{"compound": "LiCo2BO4", "space_group": "I-42m", "method": "r2SCAN meta-GGA", "ρ [g/cm3]": 4.40, "ΔE vs. competing phases [meV/atom]": 80, "cohesive energy Ec [eV atom⁻¹]": 5.37}
{"compound": "full-Heusler ScNi2Sn", "method": "BEEF-vdW", "ρ [g/cm3]": 7.50, "total DOS at the Fermi energy [per eV per atom]": 0.65}
{"compound": "titanium trichloride", "space_group": "P6322", "method": "DFT (PBE)", "volume [Å³ per atom]": 22.4, "observed": "TiCl3 (R-3): volume 24.04 Å³/atom (diffraction)"}
{"compound": "KRhTe2", "space_group": "R-3m", "method": "r2SCAN meta-GGA", "formation energy [eV atom⁻¹]": -0.73}